Calculated properties

With DFT-PBEsol, we obtain for InAl4NAs4 in R3m a computed band gap of 0.00 eV.

With DFT-r2SCAN, we obtain for ordered HfSn0.5Si0.5O4 in P2/m a computed band gap of 2.97 eV.

With optB88-vdW, we obtain for Y6CoBiSb in P-6 ((10-10) in-plane biaxial strain of +3%, no out-of-plane cell relaxation) a computed band gap of 0.00 eV.

With MS1, we obtain for Na4MgSi2Se6 in C2 (-3% [100] uniaxial strain, lateral dimensions fixed) a computed band gap of 3.45 eV. In experiments on unstrained Na4MgSi2Se6 (monoclinic, C2), the band gap is 2.85 eV.

Calculations on Sr2Ca2Sb2S in I4/mmm with DFT-HSE06 yield a computed band gap of 1.39 eV.

With optB86b-vdW, we obtain for TiVSTe3 in P3m1 a computed band gap of 0.00 eV.

Calculations on FeNb2S6 in Cc with HISS (remark: doubtful) yield a computed band gap of 0.39 eV.

Calculations on WS2F2 in Cmcm with DFT-HSE06 yield a computed band gap of 2.02 eV.

With MN15, we obtain for Be2Si2P3As in C2 a computed band gap of 3.07 eV.

With DFT-PBEsol, we obtain for TaAsTe in P4/nmm (in the unit cell of TaAsSe) a computed band gap of 0.00 eV.

With DFT-HSE06, we obtain for PbS in Amm2 (+1.5% biaxial strain parallel to (001)) a computed band gap of 0.81 eV. In experiments on unstrained PbS (rock salt), the band gap is 0.4 eV (end member of PbS-SrS alloy series).

Calculations on Nb3Ru4In in R-3m with DFT-HSE06 yield a computed band gap of 0.00 eV.

Calculations on CH4P2O in P-421m (at 3 GPa) with r²SCAN+rVV10 yield a computed band gap of 1.71 eV.

With DFT-PBEsol, we obtain for Hf2Ti2Mn3Ir in Pmmm (+1.6% biaxial strain in the (100) plane) a computed band gap of 0.00 eV.

With DFT-HSE06, we obtain for orthorhombic MgSiN2 (at 2 GPa) a computed band gap of 5.69 eV. In the lab, MgSiN2 (Pna21) at ambient pressure shows a band gap of 5.6 eV (X-ray emission and absorption).

Calculations on CaLiGa3 in I-4m2 (uniaxially strained by -4.5% along [100]) with DFT-HSE06 yield a computed band gap of 0.00 eV.

Calculations on NaP3O8 in C2/m with DFT-HSE06 yield a computed band gap of 6.80 eV.

Calculations on TlCuSe in P63/mmc with DFT-HSE06 yield a computed band gap of 0.57 eV. In the lab, TlCuSe (P4/nmm) shows a band gap of 0.56 eV (polycrystal, doped, Arrhenius fit of Hall carrier density).

With r²SCANh, we obtain for ordered Mg0.5Zn0.25Cd0.25Se0.25Te0.75 in Pm a computed band gap of 2.51 eV.

With DFT-HSE06, we obtain for LiSb3O4Br2 in Amm2 (+1% biaxial strain parallel to (100)) a computed band gap of 2.57 eV.

Calculations on RuCoIr6 in P4/mmm (at 2.5 GPa) with LAK yield a computed band gap of 0.00 eV.

Calculations on BaTl2Se2O8 in R-3m with DFT-HSE06 yield a computed band gap of 5.48 eV.

With DFT-PBEsol, we obtain for RhNiCu2Al4 in Amm2 a computed band gap of 0.00 eV.

With r²SCAN0, we obtain for Mg6SeS2Te3 in P31m (-0.5% biaxial strain parallel to (0001)) a computed band gap of 3.44 eV.

Calculations on Au2CuAsO4 in P1 with WC (remark: doubtful: the gap is so narrow that the bands may be crossed or inverted) yield a computed band gap of 0.09 eV.

With DFT-HSE06, we obtain for BaAg2SiO3Se in Cmm2 a computed band gap of 1.33 eV.

With DFT-HSE06, we obtain for Na2K2ZnBi2 in R-3m a computed band gap of 0.79 eV.

With DFT-HSE06, we obtain for BaTiSe3 in P4mm a computed band gap of 0.00 eV. When BaTiSe3 (P31c) is measured, the band gap is 0.2 eV (lowest absorption edge in polarised infrared transmission).

Calculations on Mg3PdAu5Zn3 in Imm2 (+1.5% [100] uniaxial strain, lateral dimensions fixed) with DFT-HSE06 yield a computed band gap of 0.00 eV.

Calculations on KCaSn2O6 in Cmmm (in the unit cell of KCaNb2O6) with GAM yield a computed band gap of 0.00 eV.

With DFT (LDA), we obtain for ordered Hf0.5Ti0.5O2 in P-421m (+1% biaxial strain parallel to (001)) a computed band gap of 2.36 eV. Experiment gives Hf0.5Ti0.5O2 (orthorhombic, Pbcn) an optical gap of 3.42 eV (film, as deposited, indirect allowed transition, XPS Hf:Ti 0.48:0.52, optical absorption).

With DFT-HSE06, we obtain for CaTiSiGeO7 in P1 (in the unit cell of CaZrSiGeO7) a computed band gap of 4.44 eV.